crystal & space group & system & measured & theory & computed band-gap energy [eV] \\
\hline
Nb3Re3Si2C & P-62m & - & - & r2SCAN meta-GGA & 0.00 \\
Si$_3$P$_2$ & No. 156 & - & - & DD-r2SCANH & 1.21 \\
ordered In$_{0.5}$Al$_{0.5}$Sb & No. 115 & start: r²SCAN & - & GW (G₀W₀@r2SCAN) & 1.38 \\
RbHg(CO3)F & P-6m2 & - & - & DD-r2SCANH with spin-orbit coupling & 3.16 \\
Pb$_2$Tl$_2$O$_3$ & No. 199 & - & - & G0W0 with spin-orbit coupling & 3.38 \\
r-BN & R3m & - & optical gap 5.95 eV (3-layer polytype, 8 K, micro-photoluminescence) & GW (G₀W₀@r2SCAN) & 6.43 \\
Pb$_2$ScLu$_3$Po$_2$ & No. 160 & - & - & r2SCAN meta-GGA & 0.00 \\
Ca2Pd2Zn & Immm & - & - & r2SCAN meta-GGA & 0.00 \\
WMg$_3$N$_4$ & No. 42 & - & - & HSE06 hybrid DFT & 2.32 \\
ZrCuNaSe$_3$ & No. 62 & - & band gap 1.0 eV (powder, diffuse reflectance) & HSE06 hybrid DFT & 1.13 \\
YPI & No. 12 & - & - & rev-vdW-DF2 & 0.00 \\
CeLi$_4$Si$_2$ & No. 166 & - & - & HSE06 hybrid DFT & 0.21 \\
Pb$_2$LiRbTe$_3$ & No. 160 & - & - & an optimally tuned hybrid with spin-orbit coupling & 1.12 \\
Be$_2$Li$_2$Se$_3$ & No. 166 & - & - & HSE06+D3 & 3.39 \\
BiPO$_4$ & No. 141 & - & BiPO4 (phase not stated): band gap 4.2 eV (approximate value) & G0W0 with spin-orbit coupling & 5.84 \\
NiRb$_2$S$_2$ & No. 71 & - & - & r2SCAN+rVV10 & 0.97 \\
Th$_3$SiP$_8$O$_{28}$ & No. 1 & - & - & r2SCAN meta-GGA & 5.55 \\
TlCuO & Cmcm & - & - & HSE06 hybrid DFT & 1.21 \\
MgTl$_2$F$_4$ & No. 139 & - & - & DD-r2SCANH with spin-orbit coupling & 5.71 \\
Tl$_4$SiO$_4$ & No. 88 & - & - & G0W0 with spin-orbit coupling & 3.75 \\
TlNaHPO$_3$ & No. 5 & - & - & r2SCAN+rVV10 & 4.45 \\
SnNiSc & No. 62 & - & - & r2SCAN meta-GGA & 0.00 \\
PbICl$_3$ & No. 12 & - & - & HSE06 hybrid DFT & 2.49 \\
CdBiO$_2$Br & No. 63 & - & CdBiO2Br (alloy, I4/mmm): band gap 2.76 eV (nanostructure, diffuse reflectance) & HSE06 hybrid DFT & 2.90 \\
Be$_2$LiBS$_4$ & No. 7 & - & - & r2SCAN meta-GGA & 3.33 \\
NbTlOCl$_4$ & No. 5 & - & - & r2SCAN+rVV10 & 2.00 \\
PtN$_2$ & No. 205 & - & - & DD-r2SCANH with spin-orbit coupling & 1.95 \\
glaserite-type Mo$_2$NaK$_3$O$_8$ & No. 164 & - & - & HSE06 hybrid DFT & 6.25 \\
Mo$_2$C & No. 162 & - & Mo2C (phase not stated): band gap 0 eV (a metal, no gap) & r2SCAN meta-GGA & 0.00 \\
TiRuRhIn & P4/nmm & - & - & r2SCAN meta-GGA & 0.00 \\
Al$_2$ZnCu$_2$ & No. 164 & - & - & DFT (PBEsol) & 0.00 \\
AuYCl$_6$ & No. 5 & - & - & HSE06 hybrid DFT & 2.28 \\